Calculated properties

When In2SnPb (I-4m2) (-1% uniaxial strain along [010]) is calculated with PBEsol+D3(BJ), the calculated band gap is 0.00 eV.
We ran r²SCAN0 on MgCu$_{2}$SnTe$_{3}$Se (Cm, no. 8) and found that its calculated band gap is 1.85 eV.
When C38-type MnAlGe (at 15 GPa) is calculated with r²SCAN, the calculated band gap is 0.00 eV. Experiment gives MnAlGe (P4/nmm) at ambient pressure a band gap of 0 eV (metallic, no gap).
We ran HSE on GaB$_{3}$Sb$_{2}$As$_{2}$ (Cm, no. 8) (+2% uniaxial strain along [010], other dimensions held) and found that its calculated band gap is 0.54 eV.
We ran revTPSS on AgSc2AsSe2 (I-4m2) (+2% uniaxial strain along [100]) and found that its calculated band gap is 1.04 eV.
We ran HSE on KCaAs (potassium calcium arsenide) (P4/nmm, no. 129) and found that its calculated band gap is 2.06 eV.
We ran HSE06+D3(BJ) on AuSeCl (P$\bar{1}$, no. 2) (on the lattice of AuSCl) and found that its calculated band gap is 1.05 eV.
We ran HSE on HfNbAs (hafnium niobium arsenide) (P4/nmm, no. 129) and found that its calculated band gap is 0.00 eV.
We ran WC on Cs$_{2}$NaCdF$_{6}$ (cesium sodium cadmium fluoride) (Fm$\bar{3}$m, no. 225) (+3.6% biaxial strain in the (001) plane) and found that its calculated band gap is 0.00 eV.
We ran SCAN0 on Sr$_{2}$ScNbO$_{6}$ (strontium scandium niobium oxide) (C2/m, no. 12) (+1.2% shear strain between [001] and [010]) and found that its calculated band gap is 5.60 eV.
We ran HSE06+D3 on ZnAsS3 (C2/m) and found that its calculated band gap is 2.77 eV.
When τ-MnAl (P4/mmm, no. 123) (-0.8% biaxial strain in the (110) plane) is calculated with HSE, the calculated band gap is 0.00 eV.
When AgBiOTe (P4/nmm) (+1.5% shear strain between [001] and [110]) is calculated with HSE, the calculated band gap is 0.59 eV.
When LaTeO$_{3}$F (P$\bar{1}$, no. 2) (+0.5% uniaxial strain along [100]) is calculated with LDA, the calculated band gap is 3.71 eV.
When SrTe (strontium telluride) (P6$_{3}$/mmc, no. 194) is calculated with r²SCANh, the calculated band gap is 2.78 eV. When SrTe (Fm-3m) is measured, the smallest direct gap is 3.6 eV (optical spectroscopy).
We ran PBEsol+SOC on Ba2AgAs (Fm-3m) (on the lattice of Sr2AgAs) (remark: doubtful: the gap is so narrow that the bands may be crossed or inverted) and found that its calculated band gap is 0.04 eV.